Compound; Symmetry; System; Functional; Remark; Calculated band gap [eV]; experimental value
HfZrCN; I41md; -; mBEEF; -; 0.00; -
HgBr; I4/mmm; on the lattice of HgCl; GLLB-SC; -; 2.83; -
W2Re2TeSSe6; Pm; -; HSE06; -; 0.00; -
RhSn2; Fm-3m; -1% isotropic strain within the (001) plane; HISS; -; 0.00; unstrained RhSn2 (C16, I4/mcm): band gap = 0 eV (a metal, no gap)
CsAuCdSe2; Cmme; -; HSE06; -; 2.73; -
Ba2LaVO6; Fm-3m; -; HSE06; -; 2.96; -
Ba4Pt2ZnCuSb4; Imm2; ε_[001] = -3%, uniaxial; r2SCAN+D3(BJ)-ATM; -; 0.00; -
La2Ag3AuSi4; C222; P = 3 GPa; r2SCAN+SOC; -; 0.00; -
Ga3AlSb3As; Cm; -; HSE06; -; 0.47; -
RuMo3CN; Imm2; -; SCAN; -; 0.00; -
Ga3AlP2As2; R3m; -; LDA; -; 1.08; -
In3GaAs4; P3m1; -; HSE06; -; 0.35; In0.75Ga0.25As (alloy, F-43m): band gap = 0.57 eV (12 K, band-to-band photoluminescence peak)
Ti4LiAg; P4/mmm; -; HISS; -; 0.00; -
MgVSi; P4/nmm; P = 4 GPa; HSE12s+SOC; -; 0.00; -
MnTa2O6; C2/m; -; r2SCAN+rVV10; -; 2.14; -
CaNa2SiSTe3; Cm; on the lattice of CaAg2SiSTe3; r²SCAN; -; 2.00; -
Hg2Mg4SeTe5; P3m1; ε_[11-20] = -1.6%, uniaxial; HSE06; -; 0.66; -
AuLaO2; P63/mmc; -; LDA; doubtful: the gap is so narrow that the bands may be crossed or inverted; 0.07; -
ordered Mg0.25Cd0.75Te; Amm2; -; HSE06; -; 1.85; -
NaAsS2; C2/c; -; WC; -; 1.07; NaAsS2 (P21/c): band gap = 2.23 eV
FeIr2Cd3; P4/mmm; on the lattice of FeIr2Al3; BLYP; -; 0.00; -
Mg3Hg3Se5Te; P3m1; -; HSE12s; -; 0.18; -
gamma-InSe; R3m; -2% uniaxial strain along [1-100]; DD-RSH-CAM; -; 1.63; unstrained InSe (γ, R3m): band gap = 1.25 eV (single crystal, 298 K, PL peak energy, exfoliated multilayer flake about 20 nm thick, photoluminescence)
PtPd2; P-3m1; -; HISS+SOC; -; 0.00; -